{"formula": "Ce2Ir3Si5", "sg": "Ibam", "xc": "r2SCAN meta-GGA", "orbital-resolved DOS at EF for Ce 5d (eV⁻¹ per Ce atom)": 0.29, "orbital-resolved DOS at EF for Ce 4f (eV⁻¹ per Ce atom)": 1.72, "orbital-resolved DOS at EF for Ir 5d (eV⁻¹ per Ir atom)": 0.21, "orbital-resolved DOS at EF for Si 3p (eV⁻¹ per Si atom)": 0.15}
{"formula": "Hg3PaSe2F6", "sg": "C2/m", "xc": "r2SCAN+rVV10", "selenium 4p occupation number per atom": 4.6, "band center ε_4p − E_VBM of occupied Se states [eV]": -3.23, "fluorine 2p occupation number per atom": 5.4, "band center ε_2p − E_VBM of occupied F states [eV]": -5.85}
{"formula": "Tl2CaPbO6", "sg": "R3", "xc": "r2SCAN meta-GGA", "electron mass m* in the basal (ab) plane [m₀]": 0.20, "electron effective mass me* along the c direction [m₀]": 0.22}
{"formula": "Ca2LaMoO6", "sg": "P21/c", "xc": "r2SCAN+U", "compression modulus [GPa]": 134}
{"formula": "Ba4Cu3O6Se", "sg": "Im-3m", "xc": "r2SCAN meta-GGA", "orbital-resolved DOS at EF for Ba 5d (eV⁻¹ per Ba atom)": 0.013, "orbital-resolved DOS at EF for Cu 3d (eV⁻¹ per Cu atom)": 0.36, "orbital-resolved DOS at EF for O 2p (eV⁻¹ per O atom)": 0.14, "orbital-resolved DOS at EF for Se 4p (eV⁻¹ per Se atom)": 0.022}
{"formula": "IrInSn2", "sg": "Cmcm", "case": "119Sn Mössbauer spectrum", "xc": "r2SCAN meta-GGA", "Sn Mössbauer isomer shift with respect to CaSnO3 or SnO2 [mm/s]": 1.97, "quadrupole splitting ΔEQ of Sn [mm/s]": -0.67, "tin electric field gradient (Vzz) [×10²¹ V/m²]": 8.05, "asymmetry parameter of the electric field gradient at Sn": 0.01}
{"formula": "ZnTi(BO3)2", "sg": "P21/c", "xc": "r2SCAN meta-GGA", "theoretical band-gap energy [eV]": 3.0}
{"formula": "KCdCo2Cl8", "sg": "P-1", "xc": "r2SCAN+U+rVV10", "convex hull distance ΔE_hull [meV per atom]": 99, "theoretical density [g/cc]": 3.07}
{"formula": "η-Mo6Co6C", "xc": "r2SCAN meta-GGA", "remark": "metallic, and in good metals electrons carry most of the heat", "K/G": 2.67, "longitudinal acoustic velocity [km/s]": 6.38, "shear sound velocity [km/s]": 3.19, "average speed of sound [km/s]": 3.58, "T_Debye [K]": 460, "minimum phonon thermal conductivity [W/(m K)]": 1.3, "experimental value": "Debye temperature = 481 K (calorimetric, T^3 term of low-temperature specific heat)"}
{"formula": "corundum-type Mg4Ta2O9", "sg": "P-3c1", "xc": "r2SCAN meta-GGA", "pressure coefficient of the band gap dE_g/dP [meV/GPa]": 4.4, "theoretical dE_g/d ln V [eV]": -0.71, "theoretical direct-gap volume deformation potential aV [eV]": -0.57, "bulk modulus [GPa]": 163}
{"formula": "VAgAl", "sg": "P4/nmm", "xc": "r2SCAN meta-GGA", "vanadium 3d occupation number per atom": 4.0, "V 3d-band center vs. EF (occupied states) [eV]": -1.49, "silver 4d occupation number per atom": 9.8, "Ag 4d-band center vs. EF (occupied states) [eV]": -5.40, "aluminum 3p occupation number per atom": 2.5, "Al 3p-band center vs. EF (occupied states) [eV]": -3.39}
{"formula": "MnCoPdAl", "sg": "F-43m", "xc": "r2SCAN meta-GGA", "avg. Bader charge (Mn) [e]": 0.67, "avg. Bader charge (Co) [e]": -0.68, "avg. Bader charge (Pd) [e]": -1.74, "avg. Bader charge (Al) [e]": 1.75}
{"formula": "ZnNi5Se8", "sg": "F-43m", "xc": "r2SCAN meta-GGA", "zinc electric field gradient (Vzz) [×10²¹ V/m²]": 0.00}
{"formula": "Ti2Mn2CoRhSi2", "sg": "P-4m2", "xc": "r2SCAN meta-GGA", "titanium 3d occupation number per atom": 2.9, "band center ε_3d − E_VBM of occupied Ti states [eV]": -2.66, "manganese 3d occupation number per atom": 6.2, "band center ε_3d − E_VBM of occupied Mn states [eV]": -1.43, "cobalt 3d occupation number per atom": 8.0, "band center ε_3d − E_VBM of occupied Co states [eV]": -2.47}
{"formula": "Pd12ZnBi3", "sg": "P4/mmm", "xc": "r2SCAN meta-GGA", "plasma frequency [eV]": 2.34, "r.m.s. Fermi speed [×10⁵ m/s]": 3.80, "ρλ [×10⁻¹⁶ Ω m²]": 37.0, "ħω_p,min [eV]": 1.71, "largest intraband plasma frequency [eV]": 2.60, "resistivity × MFP along the best axis [×10⁻¹⁶ Ω m²]": 30.7}
{"formula": "In2GaSn", "sg": "Fm-3m", "xc": "r2SCAN meta-GGA", "minimum indium–gallium bond distance d_min [Å]": 3.19, "minimum indium–tin bond distance d_min [Å]": 3.19}
{"formula": "MgTiCu4Al2", "sg": "P4/mmm", "xc": "r2SCAN meta-GGA", "ε″ (interband, 3 eV)": 19, "ε″ (interband, 5 eV)": 10}
{"formula": "C11H14O4", "sg": "P21", "xc": "r2SCAN+rVV10", "E_f [eV per atom]": -0.3}
{"formula": "Zr6ZnIn", "sg": "P4/mmm", "xc": "r2SCAN meta-GGA", "interband ε2 averaged over 800–2500 nm": 51}
{"formula": "Mn2Fe3Nb(PO4)6", "sg": "R3", "xc": "r2SCAN+U", "convex hull distance ΔE_hull [meV per atom]": 7, "theoretical density [g/cc]": 3.46}
{"formula": "La4PdS7", "sg": "C2/m", "xc": "r2SCAN meta-GGA", "density of electronic states at εF [per eV per atom]": 0.13}
{"formula": "HfRuGa5", "sg": "P4/mmm", "xc": "r2SCAN meta-GGA", "minimum ruthenium–gallium bond distance d_min [Å]": 2.49, "Ga–Ga nearest-neighbor distance [Å]": 2.71, "minimum hafnium–gallium bond distance d_min [Å]": 2.88}
{"formula": "Ni6InSi", "sg": "P4/mmm", "xc": "r2SCAN meta-GGA", "avg. Bader charge (Ni) [e]": -0.17, "avg. Bader charge (In) [e]": 0.55, "avg. Bader charge (Si) [e]": 0.46}
{"formula": "C5H4N2O5Sr", "sg": "P21/c", "xc": "r2SCAN+rVV10", "convex hull distance ΔE_hull [meV per atom]": 150, "E_coh per atom [eV per atom]": 5.33, "theoretical density [g/cc]": 2.61}